First-principles data

RuSbS (P21/c), +0.75% uniaxial strain along [010]
functional: DFT-PBEsol
hole effective mass (harmonic mean over directions): 0.596 m_e
energy relative to the unstrained structure: 0.862 meV/atom
uniaxial stress (tension positive): 2.138 GPa

Ge₃N₈Si₃ (C2), uniaxially strained by +2.4% along [001], zero transverse strain
functional: DFT-PBE
remark: doubtful
hole effective mass (harmonic mean over directions): 1.362 m_e

BaHf₂O₆Sr (P4/mmm), +0.8% (110) biaxial strain
functional: DFT-PBEsol
remark: doubtful
hole effective mass (harmonic mean over directions): 1.367 m_e

As₄Ba₄MgZn (I222)
functional: PBE+D3(BJ)
remark: doubtful
hole effective mass (harmonic mean over directions): 0.372 m_e

Pb₂SSe, nanosheet
functional: DFT (LDA)
remark: doubtful
hole effective mass (harmonic mean over directions): 0.122 m_e

O₆Pb₂SnTi (P2₁/c)
functional: DFT-PBE
hole effective mass (harmonic mean over directions): 0.713 m_e

orthorhombic lanthanum dititanate (Cmc2₁)
functional: DFT-PBE
hole effective mass (harmonic mean over directions): 4.166 m_e

BiGaO₃ (I4/mcm), using the LuGaO₃ cell parameters
functional: DFT-PBEsol
remark: doubtful
hole effective mass (harmonic mean over directions): 1.666 m_e

AlGaIn₂O₆ (R3), uniaxial [11̄00] strain of -1.2%
functional: DFT-PBE
remark: doubtful
hole effective mass (harmonic mean over directions): 1.658 m_e

Ga₃InSe₄ (Cm), -0.8% (100) biaxial strain
functional: GLLB-SC
hole effective mass (harmonic mean over directions): 0.316 m_e

PbMgSeTe (P3m1)
functional: DFT (r2SCAN)
hole effective mass (harmonic mean over directions): 0.496 m_e

ScBiAl2O6 (P-3m1)
functional: DFT-PBE
hole effective mass (harmonic mean over directions): 1.287 m_e

HfO₆Sr₂Zr (P4mm)
functional: DFT (LDA)
remark: doubtful
hole effective mass (harmonic mean over directions): 1.341 m_e

anatase-type zirconium oxide
functional: optB88-vdW
remark: doubtful
hole effective mass (harmonic mean over directions): 1.878 m_e

YNbO₄ (yttrium niobate) (P2₁), -3% equibiaxial strain in (001), other strain components zero
functional: rev-vdW-DF2
hole effective mass (harmonic mean over directions): 1.832 m_e

HfZrO₄ (HZO) (P4̄m2)
functional: GLLB-SC
remark: doubtful
hole effective mass (harmonic mean over directions): 2.323 m_e

S₂SeSn₄Te (Pmm2)
functional: DFT-PBE
remark: doubtful: the gap is so narrow that the bands may be inverted
hole effective mass (harmonic mean over directions): 0.130 m_e

GeMg₂N₄Sn (Pc), +0.75% (100) biaxial strain
functional: DFT-PBE
hole effective mass (harmonic mean over directions): 0.520 m_e
energy relative to the unstrained structure: 1.176 meV/atom
avg. in-plane stress (+ = tension): 2.018 GPa

Li₂NbO₆Ta (R3)
functional: LAK
hole effective mass (harmonic mean over directions): 2.057 m_e

B₅GaN₃Sb₃ (C2)
functional: r²SCAN+rVV10
hole effective mass (harmonic mean over directions): 0.297 m_e

AsB₃Sb₂ (Imm2), +1.5% equibiaxial strain in (001), other strain components zero
functional: DFT-PBEsol
hole effective mass (harmonic mean over directions): 0.211 m_e
energy relative to the unstrained structure: 6.143 meV/atom
avg. in-plane stress (+ = tension): 3.917 GPa

MoSe₃TeW (P3m1), uniaxial [0001] strain of -0.8%
functional: PBE+D3(BJ)
hole effective mass (harmonic mean over directions): 1.005 m_e
energy relative to the unstrained structure: 0.345 meV/atom
uniaxial stress (tension positive): -0.573 GPa

MoSe₈W₃ (Imm2)
functional: GFN1-xTB (tight binding)
hole effective mass (harmonic mean over directions): 1.147 m_e

Ge₄LiRb₃ (Pnma)
functional: DFT-PBEsol
remark: doubtful
hole effective mass (harmonic mean over directions): 0.649 m_e

InO₃Sc (P3m1), using the LuScO₃ cell parameters
functional: WC
hole effective mass (harmonic mean over directions): 1.192 m_e

rhombohedral tungsten disulphide, -0.75% (0001) biaxial strain
functional: GFN1-xTB (tight binding)
hole effective mass (harmonic mean over directions): 0.630 m_e
energy relative to the unstrained structure: 1.453 meV/atom
avg. in-plane stress (+ = tension): -1.859 GPa
experiment: WS2 (single layer, P63/mmc): hole mass = 0.39 m_e (monolayer, film, 300 K, parabolic fit of ARPES bands)

Al₄PSb₃ (P4̄3m), uniaxial [111] strain of +3%
functional: GLLB-SC
hole effective mass (harmonic mean over directions): 0.239 m_e

Al₂InN₆Sc₃ (Cm)
functional: DFT (LDA)
hole effective mass (harmonic mean over directions): 0.632 m_e

Mg2CdZn3O6 (Cm)
functional: DFT (r2SCAN)
remark: doubtful: two programs disagree under PBEsol
hole effective mass (harmonic mean over directions): 0.911 m_e

LiNaO₆Ta₂ (R3)
functional: vdW-DF
hole effective mass (harmonic mean over directions): 2.721 m_e

monoclinic hafnium dioxide (P2₁/c), -1.2% (001) biaxial strain
functional: DFT-PBE
remark: doubtful
hole effective mass (harmonic mean over directions): 2.682 m_e

Bi₂S₃ (bismuth trisulfide), nanosheet, under an in-plane biaxial strain of +2%
functional: DFT-PBEsol
hole effective mass (harmonic mean over directions): 1.481 m_e
energy relative to the unstrained structure: 3.590 meV/atom
mean in-plane 2D stress (positive = tensile): 0.734 N/m